Formula  Space group  System  Functional  Result  expt.
GePoS  No. 11  -  rev-vdW-DF2  density 6.856 g/cm³; mean distance to the nearest neighbour 2.690 Å; lattice constant a 6.215 Å; lattice constant b 3.728 Å; lattice constant c 6.557 Å; β of the conventional cell 90.21 °  -
MnAg4ZnAl2  No. 123  -  DFT (PBEsol)  density 8.109 g/cm³; mean distance to the nearest neighbour 2.743 Å; lattice constant a 4.129 Å; lattice constant c 7.276 Å; mean distance from Ag to its 12 nearest neighbours 2.808 Å  -
CaPd2SnSi  No. 107  -  r2SCAN meta-GGA  density 6.671 g/cm³; mean distance to the nearest neighbour 2.630 Å; lattice constant a 4.345 Å; lattice constant c 10.54 Å; mean distance from Sn to its 5 nearest neighbours 2.666 Å  -
CaAg2  No. 191  -  r2SCAN meta-GGA  density 6.023 g/cm³; mean distance to the nearest neighbour 2.906 Å; lattice constant a 4.709 Å; lattice constant c 3.673 Å; mean distance from Ca to its 12 nearest neighbours 3.281 Å  -
ZrAuGa  P63/mmc  -  r2SCAN meta-GGA  density 10.91 g/cm³; mean distance to the nearest neighbour 2.725 Å; lattice constant a 4.462 Å; lattice constant c 6.321 Å; mean distance from Au to its 11 nearest neighbours 2.926 Å  -
ZrPtNiCd  F-43m  -  DFT (PBEsol)  density 11.63 g/cm³; mean distance to the nearest neighbour 2.768 Å; lattice constant a 6.393 Å; mean distance from Zr to its 12 nearest neighbours 2.911 Å  -
K6OSeS  P3m1  1 + 1 superlattice  r2SCAN meta-GGA  density 2.415 g/cm³; mean distance to the nearest neighbour 2.729 Å; lattice constant a 7.296 Å; lattice constant c 5.394 Å; mean distance from Se to its 12 nearest neighbours 3.507 Å; mean distance from S to its 12 nearest neighbours 3.490 Å  -
Ta2Co  No. 140  -  r2SCAN meta-GGA  density 15.20 g/cm³; mean distance to the nearest neighbour 2.560 Å; lattice constant a 6.085 Å; lattice constant c 4.967 Å; mean distance from Co to its 10 nearest neighbours 2.575 Å  a = 6.116, c = 4.969 Å (diffraction)